Computed values

Fe3Ni4Pt (Cmmm, no. 65)
functional: PBEsol+DMFT
theoretical VBM–CBM gap: 0.00 eV

ZrPd8 (Immm)
functional: SOGGA
theoretical VBM–CBM gap: 0.00 eV

(010) As2GaIn surface (Pmc21, no. 26), 7.2 Å thick film
functional: MGGAC
theoretical VBM–CBM gap: 1.71 eV
experiment: bulk Ga0.5In0.5As (alloy, F-43m): band gap 0.81 eV

AgAlS2 (silver thioaluminate) (Pna21, no. 33), (010) surface, 11.8 Å thick film
functional: DFT-HSE06
theoretical VBM–CBM gap: 3.26 eV
experiment: bulk AgAlS2 (I-42d): band gap 3.19 eV (single crystal, 300 K, thermoreflectance)

Ni2ZnAl2 (P-3m1), (0001) surface, 9.7 Å film
functional: DFT-HSE06
theoretical VBM–CBM gap: 0.00 eV

(100) Ag2CuSe4Sn surface (I-42m, no. 121), 8.5 Å thick film
functional: DFT-HSE06
theoretical VBM–CBM gap: 0.00 eV

Cl5FRb3Rh (Cm, no. 8)
functional: MN15
theoretical VBM–CBM gap: 5.73 eV

Pt8PdAl2 (C2/m), (001) surface, 5.9 Å film
functional: WC
theoretical VBM–CBM gap: 0.00 eV

C4HfNb5 (C2/m, no. 12)
functional: DFT-HSE06
theoretical VBM–CBM gap: 0.00 eV

(100) Au2BaBiSb surface (P4/nmm, no. 129), 4.9 Å thick film
functional: DFT-r2SCAN
theoretical VBM–CBM gap: 0.00 eV

(11-20) Ga2Si2Sr surface (P-3m1, no. 164), 6.3 Å thick film
functional: DFT-HSE06
theoretical VBM–CBM gap: 0.00 eV

Cd3S3Te2Zn2 (Cm, no. 8)
functional: DFT-HSE06
theoretical VBM–CBM gap: 1.46 eV

(100) GaMgPd surface (Pnma, no. 62), 5.8 Å thick film
functional: HSEsol
theoretical VBM–CBM gap: 0.00 eV

(001) Nb4S2Se2Ta surface (C2/m, no. 12), 20.8 Å thick film
functional: DFT-HSE06
theoretical VBM–CBM gap: 0.00 eV

(010) SiZnZr2 surface (Amm2, no. 38), 5.7 Å thick film
functional: DFT-HSE06
theoretical VBM–CBM gap: 0.00 eV

Ru2WZn (Fm-3m, no. 225)
functional: vdW-DF3-opt1
theoretical VBM–CBM gap: 0.00 eV